Simulation summary

Formula & Symmetry & System & Functional & Remark & Result & observed \\
\hline
Ca3Se2S & Pm & - & mBJ & - & electron effective mass 1.46 m₀ & - \\
Co2Ga3 & P-3m1 & - & DFT (r2SCAN) & - & ΔH$_f$ -0.2 eV per atom & - \\
SrMg2Au2Sn2 & R-3m & - & DFT (r2SCAN) & - & a-axis lattice constant 4.656 Å; lattice constant c 26.74 Å; crystal density 7.617 g/cm³; average nearest-neighbor distance ⟨d$_{NN}$⟩ 2.883 Å & - \\
Zr2NbSb & P4/mmm & - & DFT (PBEsol) & - & V/N 20 A^3/atom & - \\
InN$_2$Zr & No. 74 & - & DFT (r2SCAN) & - & V/N 13 A^3/atom & - \\
Ir2NiCuAl6 & Amm2 & - & DFT (r2SCAN) & - & D(E) averaged from about 0.2 eV below to about 0.2 eV above E$_F$ 0.319 states/eV per atom & - \\
NiW$_4$ & No. 87 & -2% biaxial strain in the (001) plane & DFT (r2SCAN) & - & V/N 15 A^3/atom & - \\
Hf5MoCo4 & P4/mmm & +3% shear strain between [100] and [001] & PBEsol+DMFT & - & highest long-lived on-site d-electron moment in the paramagnetic (PM) phase 0.516 μ_B; largest instantaneous d-shell magnetic moment 1.745 μ_B; quasiparticle mass renormalisation 1.633 & - \\
CaLaPt2Si4 & Amm2 & - & HSE12 & - & V/N 19 A^3/atom & - \\
Cr$_5$W$_2$ & No. 139 & - & WC & doubtful: it includes the strain energy of another functional's geometry & ΔH$_f$ 0.1 eV per atom & - \\
FeB-type MnB & Pnma & +1.5% biaxial strain in the (010) plane & SevenNet-0 (machine-learned potential) & - & V/N 8 A^3/atom & unstrained MnB (Pnma): volume 8.59 Å³/atom (300 K, diffraction) \\
C$_3$H$_5$N$_9$ & No. 2 & - & GAM & - & calculated lowest direct band-gap energy E$_{dir}$ 3.443 eV & - \\